Simulation summary

With LDA, we obtain for C15 LaIr2 (uniaxially strained by +1.2% along [110]) (remark: doubtful) a density of states within about 0.2 eV of the Fermi level of 0.567 states/eV per atom.
With GFN1-xTB (tight binding), we obtain for CoNi2Si6 (Immm) (pressurized to 2.5 GPa) a volume of 14.1 Å³ per atom.
Calculations on In2AlPAs2 (Cm) (pressurized to 8 GPa) with PBE+D3(BJ) yield a volume of 23.0 Å³ per atom.
With PBE, we obtain for Ti2SeS (Imm2) (+0.75% isotropic strain within the (100) plane) a lattice constant a of 3.327 Å, a lattice constant b of 6.676 Å, a lattice constant c of 5.840 Å, a density of 5.294 g/cm³, a mean distance to the nearest neighbour of 2.535 Å and a shortest distance from Ti to its first shell of neighbours of 2.528 Å.
With HSE06@PBE, we obtain for BiSbSe3 (Cc) (-2% isotropic strain within the (100) plane) a calculated smallest direct gap of 1.585 eV.
With r²SCAN+rVV10, we obtain for a sheet of TlI (+3% biaxial strain in its plane) an electron affinity of 2.42 eV.
With r²SCAN+rVV10, we obtain for WSSe (P-6m2) a calculated band gap of 0.92 eV. Experiment gives WSSe (P3m1) an optical gap of 1.9 eV (film, 1 layer, 0 K, photoluminescence).
Calculations on AuCo4In3 (P-6m2) (at 5 GPa) with r²SCAN yield a net magnetic moment of 0.94 μB per atom.
Calculations on monoclinic AlNbO4 (C2/m) with optB86b-vdW (remark: doubtful) yield a hole mass (harmonic mean over directions) of 3.073 m_e.
With PBE, we obtain for Nb4AsP3 (Cm) a shortest distance from P to its first shell of neighbours of 2.538 Å and a longest distance from P to its first shell of neighbours of 2.575 Å.
With PBE, we obtain for ScAlO3 (R3c) a formation energy of -3.21 eV per atom.
With PBE, we obtain for AlB2-type VB2 a lattice constant a of 2.998 Å, a lattice constant c of 3.038 Å, a density of 5.093 g/cm³ and a mean distance to the nearest neighbour of 1.922 Å. In experiments on it, a = 3.006, c = 3.056 Å and the density is 5.1 g/cm³ (AlB2 type, X-ray density).
With PBEsol, we obtain for Mg4HfSiO8 (F-43m) a Poisson's ratio (Hill average) of 0.303, a longitudinal speed of sound in a polycrystal of 7.170 km/s, a transverse speed of sound in a polycrystal of 3.813 km/s and an elastic Debye temperature of 579.2 K.
With PBEsol, we obtain for α′-Ag3In (Pm-3m) a bulk modulus of 104 GPa.
Calculations on InGaAlP3 (Cm) (ε_biax = +1.6% in the (100) plane, all other strains zero) with r²SCAN yield a hole mass (harmonic mean over directions) of 0.266 m_e, an energy relative to the unstrained cell of 6.613 meV/atom and a mean in-plane stress, positive in tension of 2.974 GPa.
With PET-MAD-S 1.6 (machine-learned potential), we obtain for Cs2NaAlCl6 (Fm-3m) a volume of 27.2 Å³ per atom.